DFT results

[r2SCAN] Co3PdNi4 [C2/m], biaxial ε_∥ = +2%, (100) plane: density of states within about 0.2 eV of the Fermi energy = 0.949 states/eV per atom, spin polarisation of the electronic states near the Fermi level = -71.78 %, largest on-site spin moment = 1.957 μB
[r2SCAN] YSc4InN6 [P2/m]: conduction-band effective mass = 0.31 m0
[SCAN] Sn6S2PoTe3 [C2/m]: computed bandgap = 0.0 eV
[HSE06+BSE] α-Ga2O3, [0001]–[11-20] shear strain: +1.5%: 589 nm refractive index with excitonic contributions included = 2.088 [experiment: Ga2O3 (R-3c): refractive index = 2.01 (film, 269 nm, at 633 nm, spectroscopic ellipsometry)]
[PET-OMat-S (machine-learned potential)] IrNiCuAl [Pmmm]: lowest Γ-point phonon frequency excluding acoustic modes (imaginary reported as negative) = 122.9 cm-1
[r2SCAN] orthorhombic Cu3Ge, -1% [100] uniaxial strain: distance from Cu to its farthest first-shell neighbor = 2.677 Å, mean lateral strain ε_lat = 0.331 %
[MACE-MPA-0 (machine-learned potential)] Fe5Co6In [Immm]: lowest Γ-point phonon frequency excluding acoustic modes (imaginary reported as negative) = 102.8 cm-1
[SevenNet-0 (machine-learned potential)] V2CuGe [Ama2]: lowest Γ-point phonon frequency excluding acoustic modes (imaginary reported as negative) = 72.08 cm-1
[MVS] SnPt4S10 [C2/m], at 3 gigapascals: computed smallest valence-to-conduction band gap at the same k-point = 1.057 eV
[r2SCAN] Pd5Si2 [C2/c]: shortest Si–neighbor distance in the first coordination shell = 2.364 Å, distance from Si to its farthest first-shell neighbor = 2.705 Å
[vdW-DF-C09] Fe3Pt2 [P63/mmc]: net magnetization = 2.0 μ_B/atom
[SevenNet-l3i5 (machine-learned potential)] In4SiS4 [Cc]: enthalpy of formation = -0.5 eV per atom